First-principles data

formula & space group & system & lab value & theory & remark & result \\
\hline
rock-salt stannous sulfide & - & - & a = 5.8 Å (NaCl type, 298 K); SnS (herzenbergite, Pnma): density 5.2 g/cm³ (from X-ray cell) & GGA-PBE & - & mass density 5.005 g cm⁻³; mean nearest-neighbour (NN) spacing 2.924 Å; lattice parameter along the a axis 5.849 Å; average of the 6 shortest interatomic distances from the Sn site 2.924 Å \\
Mg4Se3Te & P3m1 & +1.6% uniaxial strain along [1-100], other dimensions held & - & GGA-PBEsol & without LO-TO splitting & highest Γ-point phonon frequency 310 cm⁻¹ \\
cubic perovskite strontium titanium oxide & - & with the lattice vectors of BaTiO$_3$ & unstrained SrTiO3 (cubic perovskite, Pm-3m): smallest direct gap 3.75 eV (Γ-Γ) & HSE & - & theoretical min. direct gap 3.490 eV \\
cubic AlLaO$_3$ & Pm$\bar{3}$m & +3% uniaxial deformation along [110], cell otherwise fixed & unstrained AlLaO3 (perovskite, R-3c): band gap 5.6 eV & GW (G0W0@PBE) & - & theoretical min. direct gap 4.654 eV \\
LiTaO3 & Cmcm & - & LiTaO3 (R3c): volume 10.57 Å³/atom (293 K, diffraction) & GGA-PBE & - & atomic volume 14 A^3/atom \\
monoclinic N8 Pb3 Si3 & Pm & - & - & r²SCAN & - & effective mass of electrons 0.24 m_e \\
Zr4SSe5Te2 & Pm & - & - & MACE-MPA-0 (machine-learned potential) & doubtful: it includes the strain energy of another functional's geometry & formation enthalpy -1.1 eV per atom \\
trigonal Se1 Te3 V1 W1 & P3m1 & with the lattice vectors of WMoSeTe$_3$ & - & rev-vdW-DF2 & doubtful & density of states within about 0.2 eV of the Fermi energy 0.334 states/eV per atom; spin polarization P close to the Fermi level -38.30 % \\
PbFCl-type BaFBr & - & uniaxial strain ε = +1.2% along [110] & - & GGA-PBEsol & - & total (electronic + ionic) dielectric constant 9 \\
trigonal Al4 B1 N6 Y1 & P3m1 & - & - & GGA-PBE & doubtful & orientationally averaged effective hole mass (harmonic average) 1.007 m_e \\
tetragonal silicon(IV) oxide & I4$_1$/amd & - & SiO2 (P42/mnm): optical gap 8.75 eV (single crystal, 290 K, optical absorption threshold) & GW (G0W0@PBE) & - & theoretical min. direct gap 9.792 eV \\
rhombohedral aluminum trifluoride & - & shear strain of +1.5% between the [1$\bar{1}$00] and [11$\bar{2}$0] directions & - & GGA-PBEsol & - & mean nearest-neighbour (NN) spacing 1.806 Å; minimum first-shell distance around Al 1.802 Å; longest Al bond length in the first coordination shell 1.814 Å \\
Cl1 Ge1 P1 Sn1 & - & nanosheet, strained +1.5% along both in-plane axes & - & rev-vdW-DF2 & - & E$_{strain}$ 2.074 meV per atom; mean in-plane 2D stress (positive = tensile) 0.869 N/m \\
trigonal Ca3 S1 Se2 & P3m1 & - & - & GGA-PBE & - & formation enthalpy -2.0 eV per atom \\
MgZn5O6 & R3 & - & - & AM05+U & - & orientationally averaged effective hole mass (harmonic average) 0.671 m_e \\
cubic O6 Sn2 Ti1 Zr1 & Fm$\bar{3}$m & with the lattice vectors of Pb$_2$ZrTiO$_6$ & - & HSE & - & theoretical min. direct gap 2.705 eV \\